First-principles data

| Compound | Symmetry | System | Theory | Remark | Result | expt. |
|---|---|---|---|---|---|---|
| In<sub>2</sub>PbO<sub>4</sub> | Fd-3m | - | r2SCAN | - | elastic stiffness coefficient c<sub>44</sub> 26.74 GPa; Poisson's ratio (Voigt–Reuss–Hill average) 0.410; longitudinal sound speed in the polycrystalline material 4.628 km/s; aggregate shear-wave velocity V<sub>S</sub> 1.810 km/s; Debye temperature from elastic wave velocities 246.0 K | - |
| rhombohedral Rb2KCu3As2 | R-3m | - | HSE12 | - | threshold energy for strong absorption (10 per micrometer) 2.678 eV; 589 nm reflectivity 23.32 %; n(589 nm) 2.868; optical extinction coefficient at a wavelength of 589 nm 0.000; n(193 nm) 1.710; optical extinction coefficient at a wavelength of 193 nm 1.554 | - |
| AgBSe<sub>2</sub> | I-42d | - | EV93 | - | mean high-frequency relative permittivity 8.356; static refractive index n(0) averaged over directions 2.891 | - |
| Ni<sub>5</sub>Ir | C2/m | +1.6% uniaxial strain along [001], other dimensions held | r2SCAN | - | DOS near E<sub>F</sub> (about ±0.2 eV) 1.155 states/eV per atom; spin polarization around the Fermi energy -67.22 %; maximum local spin moment 0.869 μ_B | - |
| SnBr<sub>2</sub> | P4<sub>2</sub>/mnm | - | r2SCAN+rVV10 | - | atomic volume 35.9 A^3/atom | - |
| Ti<sub>8</sub>C<sub>2</sub>N<sub>3</sub> | C2/m | - | r2SCAN | - | lattice constant a 10.49 Å; unit-cell edge length b 6.050 Å; unit-cell edge length c 5.179 Å; density 4.824 g cm⁻³; mean distance to the closest neighbouring atom 2.087 Å; interaxial angle β in the conventional cell 109.9 deg | - |
| La5CSe4 | I4 | - | HSE06 | - | atomic volume 26.8 A^3/atom | - |
| V<sub>2</sub>Sc | P6/mmm | - | HSE06 | - | atomic volume 16.2 A^3/atom | - |
| ReKBr<sub>6</sub> | R-3 | -3% biaxial strain in the (0001) plane | r2SCAN | - | net spin moment 0.25 Bohr magnetons per atom | - |
| W<sub>8</sub>V | I4/mmm | - | SevenNet-0 (machine-learned potential) | - | B<sub>0</sub> 301 GPa | - |
| FeMo<sub>4</sub>Cr<sub>5</sub> | P4/mmm | - | MS-PBEl | - | DOS near E<sub>F</sub> (about ±0.2 eV) 0.625 states/eV per atom; spin polarization around the Fermi energy 25.36 %; maximum local spin moment 2.367 μ_B | - |
| HgCu<sub>2</sub>GeSeTe<sub>3</sub> | Cm | - | PBEsol | - | DOS near E<sub>F</sub> (about ±0.2 eV) 0.075 states/eV per atom | - |
| tetragonal TiZn<sub>2</sub>O<sub>4</sub> | - | +0.75% biaxial strain in the (001) plane | PET-OMat-S (machine-learned potential) | - | atomic volume 11.3 A^3/atom | unstrained TiZn2O4 (P4322): volume 10.81 Å³/atom (diffraction) |
| Au4Cu3Hg | I4/mmm | - | MACE-MPA-0 (machine-learned potential) | without LO-TO splitting | ω<sub>max</sub>(Γ) 179 1/cm | - |
| FeSi2 | Cmce | +3% biaxial strain in the (100) plane | PBEsol | doubtful: two programs disagree under PBEsol | electron effective mass 3.48 m0 | - |
| Pb5SO8 | P21/c | -1% biaxial strain in the (001) plane | HSE06 | - | calculated lowest direct bandgap 3.359 eV | - |
| Rh<sub>4</sub>VTi<sub>3</sub> | I4/mmm | - | PBEsol | - | elastic stiffness coefficient c<sub>13</sub> 179.0 GPa; elastic stiffness coefficient c<sub>33</sub> 311.0 GPa; elastic stiffness coefficient c<sub>44</sub> 72.13 GPa; maximum local spin moment 1.057 μ_B; Poisson's ratio (Voigt–Reuss–Hill average) 0.355; longitudinal sound speed in the polycrystalline material 5.853 km/s | - |
| SnPb<sub>4</sub>S<sub>4</sub>Te | I4mm | +1% uniaxial strain along [100] | HSEsol | - | calculated band gap 0.74 eV | - |
| MgSrBaS<sub>2</sub>I<sub>2</sub> | Cmcm | - | PBEsol | - | E<sub>f</sub> -1.87 eV atom⁻¹ | - |
| K<sub>2</sub>CsCl<sub>3</sub> | P-3m1 | - | AM05 | - | atomic volume 35.6 A^3/atom | - |
| Mn<sub>5</sub>B<sub>2</sub> | C2/c | on the lattice of Mn5C2 | r2SCAN | - | mean distance to the closest neighbouring atom 1.984 Å; average distance from the B site to its 7 nearest neighbors 2.022 Å | - |
| CdCu<sub>2</sub>La<sub>2</sub> | Immm | - | PET-OMat-S (machine-learned potential) | - | E<sub>f</sub> -0.24 eV atom⁻¹ | - |
| Al3B2P5 | I-4m2 | - | B1WC | - | calculated lowest direct bandgap 1.452 eV | - |
| BaFePtP2 | F222 | -4.5% uniaxial strain along [110], other dimensions held | r2SCAN | - | DOS near E<sub>F</sub> (about ±0.4 eV) 0.567 states/eV per atom; maximum local spin moment 2.279 μ_B | - |